PBEsol gives L12 CoPd3 an electronic density of states near the Fermi level (within about 0.2 eV) of 1.569 states/eV per atom, a spin polarisation in the vicinity of the Fermi level of -65.03 % and a maximum local spin moment of 2.079 Bohr magnetons. In the lab, CoPd3 (alloy, Fm-3m) shows an ordered moment of 2 μB (for Co, neutron diffuse scattering).
HSE06 gives hexagonal Ti3Mo3Ge2Si (P-62m) (+2% uniaxial strain along [0001]) an electronic density of states near the Fermi level (within about 0.2 eV) of 0.579 states/eV per atom, an energy relative to the unstrained structure of 4.181 meV/atom and a uniaxial stress (+ tensile, − compressive) of 4.439 GPa.
r2SCAN predicts that K2AuBr2Cl2 (Cmmm) (-1.5% biaxial strain in the (001) plane) has an electronic density of states near the Fermi level (within about 0.2 eV) of 0.433 states/eV per atom, an energy relative to the unstrained structure of 1.432 meV/atom and a half-trace of the in-plane stress tensor (compression negative) of -0.554 GPa.
HSE06 predicts that MgSc2Zr (P4mm) has an electronic density of states near the Fermi level (within about 0.2 eV) of 0.666 states/eV per atom and a Fermi velocity averaged over the Fermi surface of 3.281 10⁵ m/s.
HSEsol+SOC predicts that trigonal In-Au-Ni-Sn compound InAuNiSn (P3m1) (+0.75% biaxial strain in the (11-20) plane) has an electronic density of states near the Fermi level (within about 0.2 eV) of 0.385 states/eV per atom, a Fermi velocity averaged over the Fermi surface of 9.792 10⁵ m/s and a half-trace of the in-plane stress tensor (compression negative) of 1.056 GPa.
HSE06 predicts that Pt6SiGe (I-42m) has an electronic density of states near the Fermi level (within about 0.2 eV) of 0.164 states/eV per atom.
HSEsol predicts that SrCa2Au (P4mm) has an electronic density of states near the Fermi level (within about 0.2 eV) of 0.702 states/eV per atom and a Fermi velocity averaged over the Fermi surface of 4.315 10⁵ m/s.
LDA gives tetragonal La-Y-Pd compound LaYPd2 (P4/mmm) (on the lattice of LaYAg2) an electronic density of states near the Fermi level (within about 0.2 eV) of 0.873 states/eV per atom and a Fermi velocity averaged over the Fermi surface of 4.359 10⁵ m/s.
rSCAN predicts that B2 NiMn (Pm-3m) (+1.6% uniaxial strain along [110]) has an electronic density of states near the Fermi level (within about 0.2 eV) of 0.542 states/eV per atom, a Fermi velocity averaged over the Fermi surface of 4.150 10⁵ m/s, a spin polarisation in the vicinity of the Fermi level of -41.04 % and a maximum local spin moment of 3.854 Bohr magnetons.
r2SCAN predicts that NbCu3 (I4/mmm) has an electronic density of states near the Fermi level (within about 0.2 eV) of 0.358 states/eV per atom, a Fermi velocity averaged over the Fermi surface of 4.214 10⁵ m/s, a G_Hill of 53.71 GPa, a modulus of elasticity (Hill average) of 146.3 GPa, an elastic stiffness coefficient c11 of 284.4 GPa and an elastic stiffness coefficient c12 of 81.07 GPa.
r²SCAN+rVV10 gives trigonal Cu-Au-Ag-In compound CuAu2AgIn (P3m1) an electronic density of states near the Fermi level (within about 0.2 eV) of 0.278 states/eV per atom.
r2SCAN gives BaSrAuGe (R3m) an electronic density of states near the Fermi level (within about 0.2 eV) of 0.704 states/eV per atom, a Fermi velocity averaged over the Fermi surface of 3.012 10⁵ m/s, an unscreened plasma energy averaged over polarisation directions of 2.391 eV, a basal-plane Drude plasma energy ħω_p of 2.843 eV, a free-carrier plasma energy in the c direction of 0.992 eV and a direction-averaged ρλ of 31.79 10⁻¹⁶ Ω m².
PBEsol predicts that hexagonal Sc-Ag-Zn compound ScAg2Zn3 (P6/mmm) has an electronic density of states near the Fermi level (within about 0.2 eV) of 0.464 states/eV per atom, a G_Hill of 47.73 GPa, a modulus of elasticity (Hill average) of 124.2 GPa, an elastic stiffness coefficient c11 of 166.4 GPa, an elastic stiffness coefficient c12 of 73.48 GPa and an elastic stiffness coefficient c13 of 62.03 GPa.
HSE06 gives rhombohedral In2NP (R3m) an electronic density of states near the Fermi level (within about 0.2 eV) of 0.058 states/eV per atom.
r²SCAN+SOC predicts that tetragonal Ag2ZnGeTe4 (I-42m) has an electronic density of states near the Fermi level (within about 0.2 eV) of 0.064 states/eV per atom.
HSE06 gives orthorhombic Ti-Zr compound Ti3Zr (Cmmm) (on the lattice of Sc3Zr) an electronic density of states near the Fermi level (within about 0.2 eV) of 0.680 states/eV per atom, a spin polarisation in the vicinity of the Fermi level of -15.06 % and a maximum local spin moment of 1.706 Bohr magnetons.
r2SCAN gives Ba3Mg2 (P-3m1) an electronic density of states near the Fermi level (within about 0.2 eV) of 1.268 states/eV per atom, an unscreened plasma energy averaged over polarisation directions of 2.560 eV, a basal-plane Drude plasma energy ħω_p of 2.556 eV, a free-carrier plasma energy in the c direction of 2.568 eV, a direction-averaged ρλ of 24.35 10⁻¹⁶ Ω m² and a product of resistivity and electron mean free path in the ab plane of 24.76 10⁻¹⁶ Ω m².
PBEsol gives tetragonal Cr-Zn-Al compound CrZnAl2 (I-4m2) an electronic density of states near the Fermi level (within about 0.2 eV) of 0.267 states/eV per atom, a Fermi velocity averaged over the Fermi surface of 1.669 10⁵ m/s, a G_Hill of 90.09 GPa, a modulus of elasticity (Hill average) of 221.9 GPa, an elastic stiffness coefficient c11 of 213.1 GPa and an elastic stiffness coefficient c12 of 138.4 GPa.
r2SCAN gives cubic BaFeO3 (Pm-3m) (+2.4% biaxial strain in the (111) plane, other dimensions held) an electronic density of states near the Fermi level (within about 0.2 eV) of 0.139 states/eV per atom, a spin polarisation in the vicinity of the Fermi level of 71.60 %, a maximum local spin moment of 3.467 Bohr magnetons, an energy relative to the unstrained structure of 16.41 meV/atom and a half-trace of the in-plane stress tensor (compression negative) of 8.442 GPa.
r2SCAN predicts that tetragonal hafnium molybdenum nitride (HfMo2N) (P4/nmm) has an electronic density of states near the Fermi level (within about 0.2 eV) of 0.443 states/eV per atom.
r2SCAN gives RhCu2Al3 (P4/mmm) an electronic density of states near the Fermi level (within about 0.2 eV) of 0.328 states/eV per atom, an unscreened plasma energy averaged over polarisation directions of 5.882 eV, a basal-plane Drude plasma energy ħω_p of 5.986 eV, a free-carrier plasma energy in the c direction of 5.667 eV, a direction-averaged ρλ of 11.48 10⁻¹⁶ Ω m² and a product of resistivity and electron mean free path in the ab plane of 12.80 10⁻¹⁶ Ω m².
HSE06 gives cubic Ca-La-Pd-Au compound CaLaPdAu (F-43m) an electronic density of states near the Fermi level (within about 0.2 eV) of 0.509 states/eV per atom, a Fermi velocity averaged over the Fermi surface of 6.332 10⁵ m/s, a G_Hill of 22.95 GPa, a modulus of elasticity (Hill average) of 61.39 GPa, an elastic stiffness coefficient c11 of 96.93 GPa and an elastic stiffness coefficient c12 of 45.85 GPa.
HSE06 predicts that tetragonal lanthanum titanium tin carbide (LaTi2SnC) (P4/mmm) (remark: doubtful: the cells may be in different spin or electronic states, so their differences needn't come from the stated change) has an electronic density of states near the Fermi level (within about 0.2 eV) of 0.366 states/eV per atom.
PBEsol predicts that rhombohedral Ga3Al2N4P (R3m) (-0.5% biaxial strain in the (10-10) plane) has an electronic density of states near the Fermi level (within about 0.2 eV) of 0.066 states/eV per atom, an energy relative to the unstrained structure of 0.645 meV/atom and a half-trace of the in-plane stress tensor (compression negative) of -1.659 GPa.
r2SCAN predicts that tetragonal Sc-Ag-Zn compound Sc2AgZn (P4/mmm) has an electronic density of states near the Fermi level (within about 0.2 eV) of 0.664 states/eV per atom, a Fermi velocity averaged over the Fermi surface of 3.473 10⁵ m/s, an unscreened plasma energy averaged over polarisation directions of 3.969 eV, a basal-plane Drude plasma energy ħω_p of 4.266 eV, a free-carrier plasma energy in the c direction of 3.296 eV and a direction-averaged ρλ of 13.88 10⁻¹⁶ Ω m².
r²SCAN-L gives MgHf2Ti (P4/mmm) an electronic density of states near the Fermi level (within about 0.2 eV) of 0.974 states/eV per atom and a Fermi velocity averaged over the Fermi surface of 2.636 10⁵ m/s.
OFR2 predicts that rhombohedral CdSnAsSb (R3m) (+1.5% uniaxial strain along [0001]) has an electronic density of states near the Fermi level (within about 0.2 eV) of 0.064 states/eV per atom, an energy relative to the unstrained structure of 1.690 meV/atom and a uniaxial stress (+ tensile, − compressive) of 0.971 GPa.
r2SCAN predicts that rhombohedral Ba-Sr-Cu-Ga compound BaSrCuGa (R3m) has an electronic density of states near the Fermi level (within about 0.2 eV) of 0.814 states/eV per atom, a Fermi velocity averaged over the Fermi surface of 2.449 10⁵ m/s, an unscreened plasma energy averaged over polarisation directions of 2.080 eV, a basal-plane Drude plasma energy ħω_p of 2.467 eV, a direction-averaged ρλ of 51.29 10⁻¹⁶ Ω m² and a product of resistivity and electron mean free path in the ab plane of 41.13 10⁻¹⁶ Ω m².
rSCAN predicts that 1T-PdTe2 (+1% uniaxial strain along [11-20]) has an electronic density of states near the Fermi level (within about 0.2 eV) of 0.462 states/eV per atom and a Fermi velocity averaged over the Fermi surface of 6.481 10⁵ m/s.
LDA (VWN) predicts that orthorhombic V-Ru-Pt-Au compound VRuPtAu (Pmmm) has an electronic density of states near the Fermi level (within about 0.2 eV) of 1.045 states/eV per atom, a Fermi velocity averaged over the Fermi surface of 2.558 10⁵ m/s, a spin polarisation in the vicinity of the Fermi level of 47.54 % and a maximum local spin moment of 0.759 Bohr magnetons.
r2SCAN gives fcc Ir (-2.25% uniaxial strain along [111]) an electronic density of states near the Fermi level (within about 0.2 eV) of 0.876 states/eV per atom, a Fermi velocity averaged over the Fermi surface of 8.160 10⁵ m/s, an unscreened plasma energy averaged over polarisation directions of 10.88 eV, a basal-plane Drude plasma energy ħω_p of 10.88 eV, a free-carrier plasma energy in the c direction of 10.89 eV and a direction-averaged ρλ of 3.717 10⁻¹⁶ Ω m². When Ir (Fm-3m) is measured, the product of resistivity and mean free path is 3.8 10⁻¹⁶ Ω m² (film, 295 K, by Fuchs' model, Fuchs-Sondheimer fit of resistivity against thickness).
HSE06 predicts that orthorhombic Y-Rh-Pt-Pd compound YRhPtPd (Pmmm) (on the lattice of ScRhPtPd) has an electronic density of states near the Fermi level (within about 0.2 eV) of 0.753 states/eV per atom and a Fermi velocity averaged over the Fermi surface of 4.523 10⁵ m/s.